Simulation summary

Task: estimate the r²SCAN result for Sc3Au5 (No. 123).
Answer: shear modulus 47 GPa and Young's modulus of elasticity 125 GPa

Task: estimate the HSE06 result for Y2Mn2O7 (Fd-3m).
Answer: formation energy per atom -2.67 eV/atom

Q: What does r²SCAN give for Gd2Co2Cu (Immm)?
A: The maximum magnetic moment on an individual atom is 7.24 Bohr magnetons, the net magnetization is 1.60 T, the absolute value of the spin polarization at EF is 10 % and the ferromagnetic stabilization energy relative to the lowest competing magnetic order is -56 meV per magnetic atom.

Task: estimate the PBEsol+DMFT at 600 K with a fixed double counting result for V3Se2 (No. 139).
Answer: spectral weight on magnetic ions normalised to the total at the poorer edge of the DMFT energy gap, assigned 0 if there is no gap or a broad band sets it 0.00 %

Q: What does r²SCAN give for the (101) surface of Fe8Ir (I4/mmm)?
A: The work function is 4.10 eV.

Task: estimate the r2SCAN+U result for BaNi2F6 (No. 162).
Answer: shear modulus 24 GPa and Young's modulus of elasticity 64 GPa

Q: What does r²SCAN give for the (1 0 0) surface of NaP4N7 (No. 15)?
A: The ionisation energy is 5.51 eV.

Task: estimate the r²SCAN result for rock-salt titanium(IV) carbide.
Answer: mean atomic volume 10.1 Å³/atom
As measured, it has a volume of 10.13 Å³/atom (diffraction).

Q: What does r²SCAN give for MgZr2H6 (R-3m)?
A: The mean atomic volume is 9.0 Å³/atom.

Task: estimate the r2SCAN+rVV10 result for the (1 0 0) surface of Sc4SbTe3 (No. 139).
Answer: work function 3.27 eV

Q: What does r²SCAN give for the (1 1 4) surface of Th3Ni2B2C3 (No. 139) (ISPIN = 1)?
A: The work function is 2.84 eV.

Task: estimate the r²SCAN result for the (1 3 0) surface of Mg2Zn3Sn6 (No. 63).
Answer: work function 4.23 eV